LAK gives ordered PbS0.5Se0.5 (R-3m, rhombohedral) a theoretical band gap of 0.92 eV. Experiment gives PbS0.5Se0.5 (alloy, Fm-3m) a band gap of 0.33 eV (300 K).

GGA-PBEsol gives In3GaAs2Sb2 (Pmm2) an incompressibility of 50 GPa.

HSE06@PBE gives ordered WSe1.5Te0.5 (C2/m, monoclinic) a theoretical smallest direct gap of 1.700 eV.

GGA-PBE predicts that CaBe2Ge2 (Cmme, orthorhombic) has a near-Fermi-level density of states (DOS, window half-width ≈ 0.4 eV) of 0.153 states/eV per atom.

PET-OMAD-S (machine-learned potential) gives ordered PdGe0.5Si0.5 (Pmn2_1, orthorhombic) a G_Hill of 53.64 GPa and a Young's modulus E in the Hill approximation of 143.5 GPa.

PET-MAD-S 1.6 (machine-learned potential) predicts that a potassium substitutional on cesium (K_Cs) in Cs2LiIrC6N6 (Fm-3m, cubic) (site fraction 1/4) has an energy of substitution of 0.59 eV.

LDA gives TiO2 (P3121) a theoretical band gap of 3.40 eV. Measurements on TiO2 (phase not stated) find a band gap of 3.03 eV (0 K, direct).

GGA-PBE gives a neutral gallium-on-arsenic antisite defect (Ga_As) (site 1 of 6) in GaAl5As6 (P3m1, trigonal) (48-site supercell) (remark: doubtful) a M_tot per cell of 0.222 μ_B and a largest atomic spin magnetic moment of 0.025 μ_B.